First-principles data

MnFe3PdCo5 (Pmm2)
functional: PBEsol
remark: doubtful
volume: 11 Å³/atom

CuRb5O2Te (P4/mmm)
functional: r2SCAN
volume: 33 Å³/atom

Pt3V (Pm-3m)
functional: r²SCAN-L
volume: 15 Å³/atom
experimental value: volume 14.49 Å³/atom (diffraction)

Pb2Sn3HgTe6 (C2/m), -1.6% uniaxial strain along [010]
functional: PET-MAD-S 1.6 (machine-learned potential)
volume: 33 Å³/atom

SrSbAsO6 (P-31m)
functional: MACE-MPA-0 (machine-learned potential)
volume: 14 Å³/atom

Hf3Se4Te2 (C2/m), external pressure of 1.5 GPa
functional: rev-vdW-DF2
volume: 26 Å³/atom

Pb8AgCuAu2Ni4 (C2/m), external pressure of 3 GPa
functional: PBEsol
volume: 20 Å³/atom

Ti4Mg2CN (P-3m1)
functional: PBEsol
volume: 15 Å³/atom

MoFeIrGe (F-43m)
functional: OFR2
remark: not the ground state
volume: 14 Å³/atom

ZnPtF6 (R-3)
functional: vdW-DF-C09
volume: 12 Å³/atom
experimental value: volume 12.37 Å³/atom (diffraction)

Rh3RbO6 (C2/m)
functional: PET-OMat-S (machine-learned potential)
volume: 17 Å³/atom

Cu4Ni8Nb3Ta (Fmm2), external pressure of 10 GPa
functional: PET-OMat-S (machine-learned potential)
volume: 12 Å³/atom

HfZr2S5Te (P1), -1% biaxial strain in the (001) plane
functional: HSE06+D3
volume: 25 Å³/atom

Al4PtCoRh2 (R-3m), (0001)-plane biaxial strain: -1%
functional: MACE-MPA-0 (machine-learned potential)
volume: 13 Å³/atom

Pd2Co7Y3 (R-3m)
functional: PBEsol
volume: 15 Å³/atom

Bi2Sb4SeTe8 (Cm), (001)-plane biaxial strain: +3.6%
functional: MACE-MPA-0+D3(BJ) (machine-learned potential)
volume: 32 Å³/atom

Al4Cu2Co (C2/m), (001)-plane biaxial strain: +3%
functional: MACE-MPA-0 (machine-learned potential)
volume: 14 Å³/atom

rock-salt CdO
functional: PBEsol
volume: 13 Å³/atom
experimental value: volume 12.94 Å³/atom (diffraction)

CdAu2SiS3Te (Cm)
functional: r2SCAN
volume: 24 Å³/atom

Fe17Y2 (R-3m)
functional: PBEsol
volume: 12 Å³/atom

CuCoPtSc (Pmmm)
functional: PBEsol
volume: 14 Å³/atom

In3AuRh2Y3 (P-62m)
functional: PET-OMAD-S (machine-learned potential)
volume: 21 Å³/atom

AlGa6P6As (R3m), external pressure of 2 GPa
functional: r2SCAN
volume: 20 Å³/atom

Co6TiGe6 (P6/mmm), under uniaxial strain of -1.5% in the [0001] direction
functional: vdW-DF
volume: 14 Å³/atom